Calculated properties

crystal & space group & functional & cell volume per atom [Å3/atom] & measured \\
\hline
ZrGe$_{2}$ & Fddd & DFT-r2SCAN & 18.1 & ZrGe2 (Cmcm): volume 17.78 Å³/atom (diffraction) \\
ordered Mg$_{0.5}$Cd$_{0.5}$S & I$\bar{4}$2d & r²SCAN+D3(BJ)-ATM & 23.7 & - \\